Computed values

Compound	Symmetry	Theory	Remark	Volume [Å³/atom]	measured
Cd4 S1 Te5 Zn2	P1, no. 1	r²SCAN	-	31.0	-
B2 FeAl	-	PET-OMat-S (machine-learned potential)	-	11.9	volume = 12.32 Å³/atom (diffraction)
bcc V	-	MACE-MPA-0 (machine-learned potential)	-	13.2	volume = 13.89 Å³/atom (diffraction)
S6 Sn2 Ti1	C2/m, no. 12	PET-OMAD-S+D3(BJ) (machine-learned potential)	-	19.8	-
Cl6 Cs2 Zr1	Fm-3m, no. 225	PBEsol	-	30.9	volume = 31.31 Å³/atom (diffraction)
Ca2 Ga1 Sb1	Amm2, no. 38	PET-OMAD-S (machine-learned potential)	-	26.9	-
Ag4 O3 S5 Si2 Zn2	P1, no. 1	PBEsol	-	17.3	-
Ag1 Cu1 I2	P-4m2, no. 115	PBEsol	-	29.7	-
wolframite-type ScTaO4	P2/c	PBEsol	-	11.6	-
CrI2	Cmc21	PBE+D3(BJ)	-	31.4	volume = 33.43 Å³/atom (diffraction)
Cd2 Hg2 Mg1 Te6 Zn1	C2, no. 5	PBEsol	doubtful: it relaxed to a cell whose proportions differ from the given one's by over 8%	33.1	-
Ag2 Ge1 Pb1 S4	Aem2, no. 39	MACE-MPA-0 (machine-learned potential)	-	25.4	-
Co1 Fe5 Ga2 Ti4	Amm2, no. 38	PBE	doubtful	13.3	-
As1 Ga3 In1 P3	Amm2, no. 38	PBE	-	22.9	-
Br4 Nb2 S1 Se3	Cm, no. 8	PBE+D3(BJ)	-	24.7	-
CoNiGeSi	P21/m	PBE	-	12.8	-
SnCuO2	P4/nmm	PBEsol	-	15.8	-
Ga1 In1 Se2	P3m1, no. 156	SevenNet-0+D3(BJ) (machine-learned potential)	-	27.2	-
InGaAs2	P3m1	PBE	-	26.7	-
Ni2PtPd3Si3	Amm2	PBE	-	13.8	-
PdCoO2 delafossite	-	PBEsol	-	10.1	-
Al4B4N4AsP3	P-6m2	MACE-MPA-0+D3(BJ) (machine-learned potential)	doubtful: it relaxed to a cell whose proportions differ from the given one's by over 8%	13.1	-
zinc-blende TiC	F-43m	PBEsol	-	12.9	TiC (Fm-3m): volume = 10.13 Å³/atom (diffraction)
CdI2-type MgI2	P-3m1	MACE-MPA-0+D3(BJ) (machine-learned potential)	-	34.0	volume = 34.18 Å³/atom (150 K, diffraction)
La1 Sn2	Cmmm, no. 65	PET-OMAD-S (machine-learned potential)	-	27.5	-
Au1 Cu1 Sn2	P-3m1, no. 164	WC	-	20.7	-
Ir4Ni3PdGe3Si5	Pm	PET-OMat-S (machine-learned potential)	-	14.4	-
PbHgSe2	R3m	rev-vdW-DF2	-	33.1	-
Cd1 Sb4	P21/c, no. 14	PBE	-	34.0	-
Ge2 Ni2 Sr1	I4/mmm, no. 139	PET-OMat-S (machine-learned potential)	-	18.1	-
Fe2 O3	R-3c, no. 167	PBEsol	-	8.5	Fe2 O3 (C2/c): volume = 10.07 Å³/atom (293 K, diffraction)
monoclinic GeAs	C2/m, no. 12	rev-vdW-DF2	-	23.4	-